Computed values

At the DFT-HSE06 level, bismuth tellurochloride in P63mc, hexagonal shows a lattice constant a of 4.267 Å and a c lattice constant of 13.732 Å. When BiTeCl (P63mc) is measured, a = 4.245, c = 12.399 Å (hexagonal layered low-pressure phase, single crystal, single-crystal XRD).

According to HSEsol, Tl2Hg3S4 in C2/c, monoclinic has a volume of 25.5 A^3/atom. Measurements on Tl2Hg3S4 (C2/c) find a volume of 25.07 Å³/atom (293 K, diffraction).